Computed values

When InB2N3 (Cmc2_1) (+1.5% biaxial (100) strain at constant perpendicular cell length) is calculated with PBEsol, the softest optical mode frequency at q = 0 (negative if unstable) is 88.59 cm⁻¹.
Measurements on unstrained CsO2 (I4/mmm) find a volume of 24.55 Å³/atom (diffraction). When tetragonal CsO2 (I4/mmm) (-3.6% biaxial strain in the (001) plane) is calculated with r2SCAN, the volume per atom is 21.6 Å^3/atom.
When SnSi5Ge6 (P3m1) (-3% (0001) biaxial strain) is calculated with PBEsol, the strain energy per atom is 21.36 meV atom⁻¹ and the ⟨σ∥⟩ (tension positive) is -5.479 GPa.
We ran r2SCAN on rutile vanadium dioxide (ferromagnetic) and found that its net spin moment is 0.33 Bohr magnetons per atom.
When Ni2CoFeB4 (Pmm2) (ordered Pmm2 structure with 40% unlike-atom pairs) is calculated with LDA, the electronic density of states near the Fermi level (within about 0.4 eV) is 0.471 states/eV per atom, the spin polarization near EF is -6.82 % and the largest local spin magnetic moment μ_spin is 1.215 μB.
When HfNbO4 (I41/amd) (-0.75% biaxial strain in the (100) plane) is calculated with PET-OMAD-S (machine-learned potential), the strain energy per atom is 2.163 meV atom⁻¹ and the ⟨σ∥⟩ (tension positive) is -4.488 GPa.
When Li5Ni2O2F5 (I4/mmm) is calculated with PBE+U, the largest local spin magnetic moment μ_spin is 1.750 μB.
When Zn6SSe5 (P3m1) is calculated with PBE, the effective mass of electrons is 0.11 m_0.
We ran optB88-vdW on InCoFeMn (F-43m) and found that its formation energy from the elements is 0.21 eV per atom.
We ran LDA on ordered ReS1.5Te0.5 (P3m1) (cell parameters taken from W2S3Te) and found that its electronic density of states near the Fermi level (within about 0.2 eV) is 0.811 states/eV per atom and its largest local spin magnetic moment μ_spin is 0.000 μB.
When SnPb (P3m1) is calculated with PBEsol, the electronic density of states near the Fermi level (within about 0.2 eV) is 0.452 states/eV per atom.
When BiRb6As (P4/mmm) (under an applied pressure of 3 GPa) is calculated with r2SCAN+D4+SOC (remark: doubtful), the direction-averaged hole mass mh (harmonic mean) is 0.523 m_0.
We ran PBEsol on SnGeSiSe6 (P2) and found that its computed lowest direct bandgap is 0.315 eV.
In experiments on CuCl (F-43m), the band gap is 3.35 eV. When beta-copper(I) chloride is calculated with GW (G₀W₀@PBEsol), the computed energy band gap is 1.47 eV.
When GeTiO4 (Cmmm) is calculated with PBE, the a-axis lattice constant is 6.480 Å, the lattice parameter b is 6.507 Å, the c is 2.918 Å, the mass density is 4.981 g/cm3 and the mean NN distance is 1.929 Å.
When MnSr2Ge2O7 melilite is calculated with PBE+U, the formation energy from the elements is -2.62 eV per atom.
We ran r2SCAN on Si2CO6 (C2) and found that its effective mass of electrons is 0.51 m_0.
We ran r2SCAN on ordered Sc0.5Al0.5N (R-3m) (ordered R-3m structure with 25% unlike-atom pairs) and found that its volume per atom is 9.8 Å^3/atom.
When ordered CdSe0.75Te0.25 (P3m1) (+2.4% biaxial (0001) strain at constant perpendicular cell length) is calculated with PET-OMAD-S (machine-learned potential), the strain energy per atom is 10.83 meV atom⁻¹ and the ⟨σ∥⟩ (tension positive) is 2.324 GPa.
We ran PBE on Sn4CoMg (I4/mcm) and found that its volume per atom is 22.2 Å^3/atom.
We ran PBE on monoclinic ZrO2 (P21/c) (+1.6% biaxial strain in the (100) plane, other dimensions held) and found that its strain energy per atom is 7.717 meV atom⁻¹ and its ⟨σ∥⟩ (tension positive) is 6.536 GPa.
We ran r2SCAN on Sn2InCuAg4 (Pm) (-1% (010) biaxial strain) (remark: doubtful) and found that its strain energy per atom is 1.140 meV atom⁻¹.
When ordered TaW0.5Mo0.5Se4 (P3m1) is calculated with PBE+D3(BJ), the volume per atom is 20.5 Å^3/atom.
When paraelectric hexagonal GaYO3 is calculated with PBE0@PBE, the computed energy band gap is 4.84 eV.
Experiment gives GaN (F-43m) a highest zone-centre phonon of 552 cm⁻¹. We ran r2SCAN+rVV10 on gallium nitride (P-6m2) (remark: without LO-TO splitting) and found that its highest phonon wavenumber at q = 0 (without LO–TO splitting) is 737 cm⁻¹.
When Sn6CuAu5 (P-3m1) (+0.8% (0001) biaxial strain) is calculated with PBEsol, the volume per atom is 22.0 Å^3/atom.
When Ni4Y2Sr2O11 (Cmmm) is calculated with PBE+U, the volume per atom is 11.7 Å^3/atom.
We ran r2SCAN on Bi2FeScO6 (R3) (remark: doubtful: it includes the strain energy of another functional's geometry) and found that its formation energy from the elements is -2.03 eV per atom.
When ScBN2 (P3m1) is calculated with PBE, the mass density is 3.372 g/cm3, the mean NN distance is 1.698 Å, the a-axis lattice constant is 3.089 Å, the c is 4.992 Å and the mean distance between the scandium site and the 4 closest atoms is 2.024 Å.
When InBPSb (R3m) (under an applied pressure of 1.5 GPa) is calculated with HSE06@PBE, the computed lowest direct bandgap is 1.389 eV.
We ran PBE on SnAuNi2 (P4_2/mmc) and found that its mass density is 11.97 g/cm3, its mean NN distance is 2.669 Å, its a-axis lattice constant is 6.170 Å and its c is 6.309 Å.
When Mg6N2PSb (P4/mmm) is calculated with PET-OMat-S (machine-learned potential) (remark: without LO-TO splitting), the highest phonon wavenumber at q = 0 (without LO–TO splitting) is 541 cm⁻¹.